DFT results

[PBE] BAl₂AsSb₂ (space group P3m1, trigonal): bulk modulus = 64 GPa
[PET-OMAD-S+D3(BJ) (machine-learned potential)] SnSiC2 (space group P63mc), -0.8% biaxial strain in the (0001) plane: lowest optical phonon at the zone centre (negative if imaginary) = 75.58 cm⁻¹
[PBEsol] Mn₃NiN (space group Pm3̄m, cubic), +1.5% uniaxial strain along [001]: volume = 10 Å³/atom; vs experiment: unstrained Mn3NiN (Pm-3m): volume = 11.74 Å³/atom (diffraction)
[r²SCAN] Ag3Cu3Sn2 (space group Pmm2), -1% biaxial strain in the (001) plane: density of states within about 0.2 eV of the Fermi level = 0.266 states/eV per atom, mean in-plane stress, positive in tension = -0.953 GPa
[r²SCAN] PtAl₄ (space group Ccce, orthorhombic): volume = 17 Å³/atom
[WC] CrFeAs₂ (space group P3̄m1, trigonal), +1% biaxial strain in the (0001) plane: net magnetic moment = 0.6 μB/atom
[PBE] In3O4Cl (space group P4/mmm) (remark: doubtful): density of states within about 0.2 eV of the Fermi level = 0.048 states/eV per atom
[GFN1-xTB (tight binding)] SnSi3Ge4 (space group Cm), Cm order with 46% unlike pairs: energy relative to the Cm order with 42% unlike pairs = -7.391 meV/atom
[PET-OMAD-S (machine-learned potential)] M'-YTaO₄ (space group P2/c, monoclinic), +1% uniaxial strain along [010]: energy relative to the unstrained cell = 0.533 meV/atom, uniaxial stress, positive in tension = 1.374 GPa
[LDA] Ge5SiN8 (space group I-4), -1.2% biaxial strain in the (001) plane: mean electron effective mass = 0.28 m_e
[CHGNet 0.3.0+D3(BJ) (machine-learned potential)] rhombohedral LaAlO₃, +2% biaxial strain in the (11-20) plane: energy relative to the unstrained cell = 8.759 meV/atom, mean in-plane stress, positive in tension = 6.269 GPa
[PBE] Bi₂InSbTe₆, nanosheet, +1.5% biaxial strain in its plane (remark: doubtful): ionization energy = 5.3 eV
[GW (G₀W₀@PBE)] GeSi₂ (space group P3m1, trigonal), -1.6% biaxial strain in the (11-20) plane: calculated smallest direct gap = 1.721 eV
[MACE-MPA-0 (machine-learned potential)] TaVC2 (space group P-6) (remark: without LO-TO splitting): highest zone-center phonon frequency = 718 cm-1
[PBEsol] Ge₃Sn (space group P3̄m1, trigonal), -1.6% biaxial strain in the (0001) plane: lowest optical phonon at the zone centre (negative if imaginary) = 33.62 cm⁻¹
[PBE] CrFe12Si3 (space group Pm-3m): lattice constant a = 5.613 Å
[WC] Mn2CoNi (space group Pmmm), +0.75% biaxial strain in the (100) plane: net magnetic moment = 0.1 μB/atom
[PET-OMat-S (machine-learned potential)] Pb3S2Se (space group I4/mmm), +0.5% biaxial strain in the (001) plane: lowest optical phonon at the zone centre (negative if imaginary) = -36.02 cm⁻¹
[r²SCAN] HfSi (space group Fm3̄m, cubic) (remark: doubtful): mean Fermi velocity = 4.316 10⁵ m/s
[SevenNet-l3i5 (machine-learned potential)] Pt₂Ni₂Ga₃Al₃ (space group Pm, monoclinic), +1.5% biaxial strain in the (001) plane: energy relative to the unstrained cell = 3.725 meV/atom, mean in-plane stress, positive in tension = 2.584 GPa
[PBE+U] Sc2V3BiO9 (space group Cmc21): net magnetic moment = 0.0 μB/atom
[LDA] MoGeC2 (space group P3m1) (remark: doubtful: it includes the strain energy of another functional's geometry): formation energy = 0.6 eV/atom
[PBE] Sr2GaNbN4 (space group P4mm) (remark: doubtful): mean electron effective mass = 0.34 m_e
[PBEsol] Ga3AlN4 (space group P3m1), +3% biaxial strain in the (0001) plane: energy relative to the unstrained cell = 25.46 meV/atom, mean in-plane stress, positive in tension = 11.60 GPa
[rev-vdW-DF2] Sn₂Ge₂Se₃Te (space group Pm, monoclinic), -0.8% uniaxial strain along [010]: volume = 27 Å³/atom
[SevenNet-0 (machine-learned potential)] TiBiFe₂O₆ (space group R3, rhombohedral) (remark: not the ground state; without LO-TO splitting): highest zone-center phonon frequency = 579 cm-1
[LDA] Fe₂CO (space group R3̄m, rhombohedral), no spin: density of states within about 0.4 eV of the Fermi level = 1.518 states/eV per atom
[PBE+D3(BJ)] VWN₂Se₂ (space group P4/mmm, tetragonal), -1.5% biaxial strain in the (001) plane: largest spin moment on one atom = 0.756 μB, energy relative to the unstrained cell = 12.35 meV/atom, mean in-plane stress, positive in tension = -9.628 GPa
[PBEsol] SnPtS₄, nanosheet: ionization energy = 6.1 eV
[MACE-MPA-0 (machine-learned potential)] FeCo2Ni4Au (space group Pmm2), -2% biaxial strain in the (100) plane: volume = 12 Å³/atom
[PBE] Y₄AlN₅ (space group R3̄m, rhombohedral): volume = 13 Å³/atom
[r²SCAN] Hf₂TiVO₈ (space group Cm, monoclinic), +1% biaxial strain in the (100) plane: lattice constant a = 12.45 Å, lattice constant b = 3.905 Å, lattice constant c = 6.790 Å, density = 6.125 g/cm³, mean distance to the nearest neighbour = 1.893 Å, shortest distance from V to its first shell of neighbours = 1.748 Å